{"compound": "In4Sb2STe8", "space_group": "C2/m", "system": "at the lattice parameters of Bi4Sb2STe8", "method": "LDA", "remark": "doubtful", "DOS near E_F (about ±0.4 eV) [states/eV per atom]": 0.174}
{"compound": "PbCd5S3Se3", "space_group": "Cm", "method": "LAK", "remark": "doubtful: it includes the strain energy of another functional's geometry", "E_form [eV/atom]": -0.81}
{"compound": "Cd2HfGeO6", "space_group": "R3", "method": "PET-OMat-S (machine-learned potential)", "Hill shear modulus [GPa]": 79.87, "E_VRH [GPa]": 207.1, "second-order elastic constant C11 [GPa]": 324.4, "second-order elastic constant C12 [GPa]": 142.8, "second-order elastic constant C13 [GPa]": 112.2, "second-order elastic constant C33 [GPa]": 201.2}
{"compound": "GaAl5P3As3", "space_group": "P3m1", "method": "rev-vdW-DF2", "harmonic mean of the directional hole effective masses [m_0]": 0.261}
{"compound": "ordered Zr0.5Ti0.5S2", "space_group": "P-3m1", "method": "r2SCAN+D3(BJ)-ATM", "second-order elastic constant C33 [GPa]": 37.22, "second-order elastic constant C44 [GPa]": 10.79, "ν (Hill average)": 0.215}
{"compound": "ordered Hg0.25Zn0.75Se0.5Te0.5", "space_group": "Pmm2", "system": "+0.5% axial strain in the [100] direction", "method": "PBEsol", "longest Zn–neighbour distance in the first coordination sphere [Å]": 2.612, "mean transverse strain ε_trans [%]": -0.157}
{"compound": "ordered Sn0.5Ge0.5Bi2Se4", "system": "2D slab", "method": "PBE", "remark": "doubtful", "work function [eV]": 5.66}
{"compound": "B2AlSb3", "space_group": "P3m1", "method": "LDA", "V/N [A^3/atom]": 20.9}
{"compound": "tetragonal PTO", "system": "uniaxial [110] strain of +2.4%, laterally clamped", "method": "PBEsol", "lowest optical phonon frequency at Γ (imaginary shown as negative) [cm⁻¹]": 78.59, "orientationally averaged electronic relative permittivity ε_r,∞": 7.106, "long-wavelength index of refraction (isotropic average)": 2.666, "experiment": "unstrained PbTiO3 (P4mm): electronic permittivity 6.25; unstrained PbTiO3 (tetragonal, P4mm): refractive index 2.75 (at 589 nm)"}
{"compound": "Ba2YTaO6", "space_group": "Fm-3m", "method": "PET-OMat-S (machine-learned potential)", "V/N [A^3/atom]": 15.5}
{"compound": "HfTaC2", "space_group": "P4/mmm", "method": "rSCAN", "DOS near E_F (about ±0.2 eV) [states/eV per atom]": 0.251, "Fermi velocity averaged over the Fermi surface [10⁵ m/s]": 8.565}
{"compound": "In4PSb3", "space_group": "P3m1", "system": "-1.6% biaxial strain in the (0001) plane", "method": "PET-OMAD-S (machine-learned potential)", "strain energy per atom [meV/atom]": 4.748, "mean in-plane normal stress in the tension-positive convention [GPa]": -1.482}
{"compound": "NiIr", "space_group": "Imma", "method": "MACE-MPA-0 (machine-learned potential)", "bulk modulus B_0 [GPa]": 283}
{"compound": "TeGeO4", "space_group": "Cmmm", "method": "r2SCAN", "remark": "doubtful: it includes the strain energy of another functional's geometry", "E_form [eV/atom]": -1.20}
{"compound": "ordered Hf0.6Zr0.4N", "space_group": "R-3m", "system": "-1.5% biaxial (0001) strain at constant perpendicular cell length", "method": "PBE", "remark": "doubtful", "strain energy per atom [meV/atom]": 10.66}
{"compound": "B1 magnesium telluride", "method": "CHGNet 0.3.0+D3(BJ) (machine-learned potential)", "bulk modulus B_0 [GPa]": 62}
{"compound": "rock-salt AgCl", "space_group": "Fm-3m", "system": "+3% uniaxial strain along [001], other dimensions held", "method": "r2SCAN+D4", "strain energy per atom [meV/atom]": 3.953, "stress along the uniaxial loading direction (positive for tension) [GPa]": 1.887}
{"compound": "HfVN2", "space_group": "Ama2", "method": "SevenNet-l3i5 (machine-learned potential)", "E_form [eV/atom]": -1.30}
{"compound": "A-type Y2O3", "space_group": "P-3m1", "method": "vdW-DF-cx", "energy per atom referenced to the Ia-3 structure [meV/atom]": 19.54}
{"compound": "VMn2Si2P10", "space_group": "C2/c", "method": "PBE", "unit cell dimension a [Å]": 15.97, "unit cell dimension b [Å]": 5.808, "c [Å]": 10.51, "angle β between the conventional lattice vectors a and c [deg]": 114.8}
{"compound": "ordered Mg0.5Zn0.5O", "space_group": "Pmn21", "system": "+1.5% axial strain in the [001] direction", "method": "PBE", "strain energy per atom [meV/atom]": 1.046, "stress along the uniaxial loading direction (positive for tension) [GPa]": 1.974}
{"compound": "Y2HfGeO7", "space_group": "Cm", "system": "uniaxial [010] strain of +1.6%, laterally clamped", "method": "PBEsol", "lowest optical phonon frequency at Γ (imaginary shown as negative) [cm⁻¹]": 100.5, "orientationally averaged electronic relative permittivity ε_r,∞": 3.616, "long-wavelength index of refraction (isotropic average)": 1.901}
{"compound": "alpha-iron", "method": "PBEsol", "mass density [g/cc]": 8.455, "mean nearest-neighbour distance [Å]": 2.424, "unit cell dimension a [Å]": 2.799, "mean distance between the iron site and the 8 closest atoms [Å]": 2.424, "experiment": "density 7.9 g/cm³ (α bcc), a = 2.86 Å (bcc, 298 K)"}
{"compound": "Mg7FeGe4O16", "space_group": "P-1", "method": "r2SCAN", "highest spin magnetic moment among all atomic sites [Bohr magnetons]": 3.640}
{"compound": "Ta7Mn3B8", "space_group": "P6/mmm", "method": "PBE", "magnetization M [μB per atom]": 0.14}
{"compound": "ordered PdTe0.5Se0.5", "space_group": "P-6m2", "system": "at a pressure of 3 GPa", "method": "PBEsol", "unit cell dimension a [Å]": 4.237, "c [Å]": 17.34, "mass density [g/cc]": 7.751, "mean nearest-neighbour distance [Å]": 2.492, "minimum first-shell distance around Te [Å]": 2.446, "longest Te–neighbour distance in the first coordination sphere [Å]": 2.575}
{"compound": "AgVGe2O6", "space_group": "C2/c", "method": "PBE+U", "V/N [A^3/atom]": 12.6}
{"compound": "titania", "space_group": "P6422", "system": "-2% equibiaxial strain in (0001)", "method": "SevenNet-0 (machine-learned potential)", "V/N [A^3/atom]": 19.9, "experiment": "unstrained TiO2 (P42/mnm): volume 10.41 Å³/atom (diffraction)"}
{"compound": "ordered Al0.4Ga0.6As", "space_group": "R3m", "method": "MACE-MPA-0 (machine-learned potential)", "V/N [A^3/atom]": 23.5}
{"compound": "ZrSnS4", "system": "2D slab, under an in-plane biaxial strain of +1%", "method": "GLLB-SC", "harmonic mean of the directional hole effective masses [m_0]": 0.423}
{"compound": "GaBNP", "space_group": "P3m1", "method": "PBE+D3", "calculated direct gap E_g,dir [eV]": 0.504}
{"compound": "CuTaO3", "space_group": "R-3c", "method": "vdW-DF2", "V/N [A^3/atom]": 11.9}